DFT results

[PET-MAD-S 1.6 (machine-learned potential)] Ga4PAs2Sb [Pmm2]: volume = 23.5 Å3/atom
[HISS] alpha-TeO2 [P4_12_12, no. 92], under biaxial strain of -3% in the (110) plane: calculated E_gap = 4.59 eV; vs experimental value: unstrained TeO2 (P43212): band gap = 3.69 eV (powder, 295 K, diffuse reflectance)
[PBEsol] tetragonal AlNiP [I4/mmm, no. 139]: wavenumber of the lowest-lying optical phonon at the Brillouin zone centre (negative if imaginary) = 82.00 1/cm
[r2SCAN] rhombohedral Cd4PbS4Se [R3m, no. 160]: volume = 27.8 Å3/atom
[r2SCAN] GaAl2N3 [P31m]: volume = 10.7 Å3/atom
[vdW-DF3-opt1] monoclinic Cs2HfCl4Br2 [C2/m, no. 12], under biaxial strain of +2% in the (100) plane: E(ε) − E(0) = 2.394 meV per atom, mean in-plane stress σ∥ (positive = tensile) = 0.610 GPa
[LDA] rhombohedral Zn2GaAl3O8 [R-3m, no. 166]: effective mass of electrons = 0.32 m_0
[PET-OMat-S (machine-learned potential)] tetragonal Ti3Cu4 [I4/mmm, no. 139] (remark: without LO-TO splitting): top zone-centre optical mode = 318 1/cm
[PET-MAD-S 1.6 (machine-learned potential)] trigonal Be3Cd3Se2Te4 [P3m1, no. 156]: wavenumber of the lowest-lying optical phonon at the Brillouin zone centre (negative if imaginary) = 18.63 1/cm
[BEEF-vdW] GeSiCSn [P-4m2]: electronic density of states near the Fermi level (within about 0.2 eV) = 0.217 states/eV per atom
[r2SCAN] tetragonal In2B2AsSb3 [P-4m2, no. 115]: crystallographic density Dx = 5.883 g cm⁻³, average nearest-neighbor distance = 2.452 Å, lattice constant a = 4.032 Å, lattice parameter c = 12.00 Å, average distance from the B site to its 4 nearest neighbors = 2.367 Å
[r2SCAN+D3(BJ)] TiPtS3Se [P3m1], +0.8% biaxial strain in the (0001) plane: E(ε) − E(0) = 1.417 meV per atom, mean in-plane stress σ∥ (positive = tensile) = 1.399 GPa
[PBEsol] tetragonal Al2BP3 [I-4m2, no. 119], shear strain of +6.75% between the [001] and [110] directions: E(ε) − E(0) = 16.86 meV per atom, shearing stress (τ) = 4.654 GPa
[HSE06] monoclinic MgGaScSe2Te2 [C2, no. 5], keeping the MgGaAlSe2Te2 lattice: calculated E_gap = 1.91 eV
[PBEsol] AlTlSb2 [I-42d]: elastic constant C44 = 28.51 GPa, Hill-averaged Poisson ratio = 0.287, polycrystalline P-wave velocity = 3.467 km s⁻¹, vt (polycrystal) = 1.894 km s⁻¹, θD from elastic constants = 196.8 K
[r2SCAN+D4] orthorhombic SrAgAsO4 [Cmcm, no. 63]: total (electronic + ionic) dielectric constant = 10.2